Simulation summary

sinoite (Si2N2O), biaxially strained by +0.8% in the (100) plane
functional: LDA
computed lowest direct bandgap: 4.879 eV

CuPt-ordered In0.5Ga0.5As
functional: HSE
computed energy gap: 0.45 eV
measured: In0.5Ga0.5As (alloy, F-43m): band gap 0.72 eV (polycrystal, 300 K, direct, n = 5e16 to 2.5e18 cm-3, photoconductivity)

tetragonal Y4AsS3 (I4/mmm, tetragonal)
functional: HSE
formation energy from the elements: -2.13 eV atom⁻¹

rhombohedral BaTiO3 (R3m), at 5 GPa
functional: GGA-PBEsol
remark: without LO-TO splitting
highest optical phonon frequency at Γ: 506 1/cm
measured: BaTiO3 (R3m) at ambient pressure: highest zone-centre phonon 522 cm⁻¹ (single crystal, Raman scattering)

cubic YPd4Ag (F-43m, cubic)
functional: PET-OMat-S (machine-learned potential)
formation energy from the elements: -0.56 eV atom⁻¹

triclinic BaCl4 (P-1, triclinic)
functional: r²SCAN
remark: doubtful
hole effective mass (harmonic mean over directions): 2.603 mₑ

monoclinic MgAgGaSe3 (Cm, monoclinic)
functional: r²SCAN
CBM effective mass: 0.14 mₑ

Pb2Sb2O4BrCl (Amm2), +1.6% uniaxial strain along [001], other dimensions held
functional: HSE
computed energy gap: 2.89 eV

tetragonal MnRh2Al3 (P4/mmm, tetragonal), biaxially strained by +3% in the (110) plane, cell otherwise fixed
functional: GGA-PBEsol
remark: without LO-TO splitting
highest optical phonon frequency at Γ: 377 1/cm

orthorhombic W2Nb (Cmcm, orthorhombic), biaxially strained by +2.4% in the (100) plane, cell otherwise fixed
functional: r²SCAN
N(E) within ~0.2 eV of EF: 0.451 states/eV per atom
ΔE vs. the undeformed cell: 35.32 meV atom⁻¹
mean in-plane stress σ∥ (positive = tensile): 13.42 GPa

trigonal NaLi2LaBi2 (P-3m1, trigonal)
functional: sX-LDA
remark: doubtful: the gap is so narrow that the bands may be crossed or inverted
computed energy gap: 0.10 eV

SbGa3Se4Te2 (Cm)
functional: r²SCAN
mean atomic volume: 30.0 Å^3/atom

monoclinic FePTe (P21/c, monoclinic), lattice fixed to that of FeAsTe
functional: PET-OMat-S (machine-learned potential)
frequency of the lowest Γ-point optical mode (negative values denote imaginary frequencies): 98.64 1/cm

rhombohedral BaBi2ZrO6 (R-3, rhombohedral)
functional: r²SCAN
frequency of the lowest Γ-point optical mode (negative values denote imaginary frequencies): 56.35 1/cm
ε∞ (isotropic average): 4.627
zero-frequency electronic refractive index (directional average): 2.151
Δn (ne − no): -0.030

cubic CaCu4In (F-43m, cubic)
functional: r2SCAN+D3(BJ)
N(E) within ~0.2 eV of EF: 0.443 states/eV per atom

tetragonal Nb4C3 (I4/mmm, tetragonal)
functional: r2SCAN+D3(BJ)
formation energy from the elements: -0.65 eV atom⁻¹

hexagonal Mn2CSb (P63/mmc, hexagonal)
functional: mBEEF
formation energy from the elements: 0.08 eV atom⁻¹

hexagonal NbPdGa (P63/mmc, hexagonal)
functional: SevenNet-0 (machine-learned potential)
formation energy from the elements: -0.49 eV atom⁻¹

rhombohedral LaScIn2O6 (R-3, rhombohedral), uniaxially strained by -0.8% along [11-20]
functional: r²SCAN
unit-cell edge length a: 5.530 Å
c lattice constant: 17.20 Å
density: 5.604 g/cm^3
mean distance to the closest neighbouring atom: 2.147 Å
shortest center-to-vertex distance in the In coordination polyhedron: 2.108 Å
longest In–neighbour distance in the first coordination sphere: 2.304 Å

monoclinic Rb2Li2ThO4 (C2/m, monoclinic), biaxially strained by +2.25% in the (010) plane
functional: r²SCAN
ΔE vs. the undeformed cell: 6.197 meV atom⁻¹
mean in-plane stress σ∥ (positive = tensile): 2.596 GPa

tetragonal IrCu (P4mm, tetragonal)
functional: PET-OMat-S (machine-learned potential)
Voigt–Reuss–Hill shear modulus: 96.67 GPa
VRH Young's modulus: 251.9 GPa
C11: 371.2 GPa
C12: 150.7 GPa
C13: 168.0 GPa
C33: 240.4 GPa

Ag5Cu (P-3m1)
functional: EAM (force field)
incompressibility: 109 GPa

tetragonal CaRhNiGa2 (I-4m2, tetragonal)
functional: r2SCAN+rVV10
formation energy from the elements: -0.60 eV atom⁻¹

tetragonal Au2WS4 (I-42m, tetragonal), lattice fixed to that of Ag2WS4
functional: r2SCAN+rVV10
frequency of the lowest Γ-point optical mode (negative values denote imaginary frequencies): 32.90 1/cm